Simulation summary

When Ga1 Lu1 Sb1 [No. 74] is calculated with GGA-PBE, the D_calc is 8.231 g/cm3, the mean nearest-neighbour distance is 2.808 Å, the lattice parameter along the a axis is 4.951 Å, the lattice parameter b is 7.726 Å, the lattice parameter c is 7.731 Å and the average nearest-neighbor distance at the 12-coordinate Sb site is 3.331 Å.
When InGa3Sb4 [Amm2] is calculated with GGA-PBE, the D_calc is 5.324 g/cm3, the mean nearest-neighbour distance is 2.714 Å, the lattice parameter along the a axis is 4.466 Å, the lattice parameter b is 8.950 Å, the lattice parameter c is 12.66 Å and the average nearest-neighbor distance at the 4-coordinate Sb site is 2.740 Å.
When C15 NbCr2 [Fd-3m] is calculated with GGA-PBE, the D_calc is 7.774 g/cm3, the mean nearest-neighbour distance is 2.601 Å, the lattice parameter along the a axis is 6.955 Å and the average nearest-neighbor distance at the 16-coordinate Nb site is 2.916 Å. As measured, it has a density of 7.7 g/cm³ and a = 6.99 Å (MgCu2 type).
When MgB2Ge2 [Pnnm] is calculated with r²SCAN, the D_calc is 4.093 g/cm3, the mean nearest-neighbour distance is 2.113 Å, the lattice parameter along the a axis is 5.955 Å, the lattice parameter b is 7.420 Å, the lattice parameter c is 3.511 Å and the average nearest-neighbor distance at the 3-coordinate Ge site is 2.032 Å.
When S1 Se1 W1 [No. 160] is calculated with PBE+D3(BJ), the D_calc is 8.832 g/cm3, the mean nearest-neighbour distance is 2.452 Å, the lattice parameter along the a axis is 3.218 Å, the lattice parameter c is 18.55 Å and the average nearest-neighbor distance at the 6-coordinate W site is 2.472 Å.
We ran r²SCAN on Ag2 Ge1 O4 Pb1 [No. 40] and found that its D_calc is 7.710 g/cm3, its mean nearest-neighbour distance is 1.974 Å, its lattice parameter along the a axis is 8.979 Å, its lattice parameter b is 9.273 Å, its lattice parameter c is 5.790 Å and its avg. 1NN shell distance (O site) is 2.086 Å.
When L21 YAu2In is calculated with GGA-PBE, the D_calc is 11.56 g/cm3, the mean nearest-neighbour distance is 3.032 Å, the lattice parameter along the a axis is 7.003 Å and the average nearest-neighbor distance at the 8-coordinate Y site is 3.032 Å. Experiment gives it a = 6.893 Å.
When Ba2 Cu1 La2 O6 [No. 139] is calculated with GGA-PBE, the D_calc is 6.142 g/cm3, the mean nearest-neighbour distance is 2.258 Å, the lattice parameter along the a axis is 3.796 Å, the lattice parameter c is 26.71 Å and the average nearest-neighbor distance at the 2-coordinate La site is 2.354 Å.
We ran GGA-PBEsol on Cs1 F4 Sc1 [No. 119] and found that its D_calc is 3.465 g/cm3.
We ran GGA-PBE on Hf1 N4 Sc3 [No. 221] (-1.5% uniaxial strain along [001]) and found that its D_calc is 6.735 g/cm3, its mean nearest-neighbour distance is 2.222 Å, its shortest Hf nearest-neighbour distance is 2.222 Å, its distance from Hf to its farthest first-shell neighbor is 2.263 Å and its average strain perpendicular to the loading direction is 0.314 %.
We ran rev-vdW-DF2 on PtOS [P3m1] and found that its D_calc is 9.468 g/cm3, its mean nearest-neighbour distance is 2.222 Å, its lattice parameter along the a axis is 3.371 Å, its lattice parameter c is 4.334 Å and its average nearest-neighbor distance at the 6-coordinate S site is 2.587 Å.
We ran r²SCAN on InAl2GaAs3Sb [P1] (P1 order with 58% unlike pairs) and found that its D_calc is 4.720 g/cm3, its mean nearest-neighbour distance is 2.499 Å, its lattice parameter along the a axis is 7.235 Å, its lattice parameter b is 8.340 Å and its lattice parameter c is 8.348 Å.
We ran rev-vdW-DF2 on Pb4 S1 Se1 Te2 [No. 6] and found that its D_calc is 7.833 g/cm3, its mean nearest-neighbour distance is 3.026 Å, its lattice parameter along the a axis is 4.521 Å, its lattice parameter b is 4.451 Å, its lattice parameter c is 12.59 Å and its angle β between the conventional lattice vectors a and c is 90.14 degrees.
We ran GGA-PBE on indium monophosphide [No. 166] and found that its D_calc is 4.537 g/cm3, its mean nearest-neighbour distance is 2.413 Å, its lattice parameter along the a axis is 4.199 Å, its lattice parameter c is 20.96 Å and its average nearest-neighbor distance at the 4-coordinate In site is 2.667 Å. Experimentally, InP (F-43m) has a density of 4.79 g/cm³ (theoretical density).
We ran LDA on niobium monoarsenide [No. 109] and found that its D_calc is 8.245 g/cm3, its mean nearest-neighbour distance is 2.591 Å, its lattice parameter along the a axis is 3.422 Å, its lattice parameter c is 11.54 Å and its average nearest-neighbor distance at the 6-coordinate As site is 2.595 Å. When it is measured, the density is 7.93 g/cm³ (tetragonal) and a = 3.45, c = 11.671 Å (single crystal, 295 K, single-crystal X-ray diffraction).
We ran GGA-PBE on disodium selenide [No. 194] and found that its D_calc is 2.925 g/cm3, its mean nearest-neighbour distance is 2.985 Å, its lattice parameter along the a axis is 4.895 Å, its lattice parameter c is 6.837 Å and its average nearest-neighbor distance at the 3-coordinate Se site is 2.826 Å. In experiments on Na2Se (C1, Fm-3m), the density is 2.625 g/cm³.